First-principles data

[r²SCAN] Y₂CuGe₆ [No. 38]: unit cell dimension a = 4.091 angstrom, b-axis lattice constant = 4.003 angstrom, unit-cell parameter c = 21.33 angstrom, density = 6.436 g/cc, mean NN distance = 2.545 angstrom [experimental value: a = 4.107, b = 3.995, c = 20.937 Å (polycrystal, powder X-ray diffraction, on the paper's own axes)]
[r2SCAN+rVV10] WOBr4 [I4]: unit cell dimension a = 9.048 angstrom, unit-cell parameter c = 3.839 angstrom, density = 5.489 g/cc, mean NN distance = 2.232 angstrom, shortest center-to-vertex distance in the Br coordination polyhedron = 2.460 angstrom, longest Br bond length in the first coordination shell = 2.460 angstrom [experimental value: a = 9.002, c = 3.935 Å]
[r²SCAN] ordered Ga₀.₄Al₀.₆P [No. 160], +1.2% [112̄0] uniaxial strain: unit cell dimension a = 3.865 angstrom, unit-cell parameter c = 47.21 angstrom, density = 3.038 g/cc, mean NN distance = 2.366 angstrom, shortest center-to-vertex distance in the P coordination polyhedron = 2.364 angstrom, longest P bond length in the first coordination shell = 2.377 angstrom
[HSE06+D3] LaClAt₂ [No. 160], (0001)-plane biaxial strain: +1%: unit cell dimension a = 4.913 angstrom, unit-cell parameter c = 23.10 angstrom, density = 6.133 g/cc, mean NN distance = 3.199 angstrom, shortest center-to-vertex distance in the Cl coordination polyhedron = 2.836 angstrom, longest Cl bond length in the first coordination shell = 2.836 angstrom
[r2SCAN+D3(BJ)] SrBi2S4 [R3m]: unit cell dimension a = 4.140 angstrom, unit-cell parameter c = 36.80 angstrom, density = 5.782 g/cc, mean NN distance = 2.793 angstrom, minimum distance from Bi to any other atom = 2.726 angstrom
[r²SCAN] RaCr₂Bi₂ [No. 139], under 1 GPa pressure: unit cell dimension a = 4.844 angstrom, unit-cell parameter c = 12.60 angstrom, density = 8.403 g/cc, mean NN distance = 3.024 angstrom, shortest center-to-vertex distance in the Ra coordination polyhedron = 3.822 angstrom, longest Ra bond length in the first coordination shell = 3.973 angstrom
[r²SCAN] YPd₂Al [No. 194], (0001)-plane biaxial strain: +1%: unit cell dimension a = 4.392 angstrom, unit-cell parameter c = 9.048 angstrom, density = 7.221 g/cc, mean NN distance = 2.711 angstrom, shortest center-to-vertex distance in the Pd coordination polyhedron = 2.629 angstrom, longest Pd bond length in the first coordination shell = 3.135 angstrom [experimental value: unstrained YPd2Al (P63/mmc): a = 4.339, c = 9.105 Å (single crystal, single-crystal X-ray diffraction)]
[r2SCAN+D3(BJ)] TaSn₂S₂Se₄ [No. 12]: unit cell dimension a = 13.84 angstrom, b-axis lattice constant = 3.643 angstrom, unit-cell parameter c = 8.940 angstrom, density = 6.044 g/cc, mean NN distance = 2.579 angstrom, angle β between the conventional lattice vectors a and c = 103.3 degrees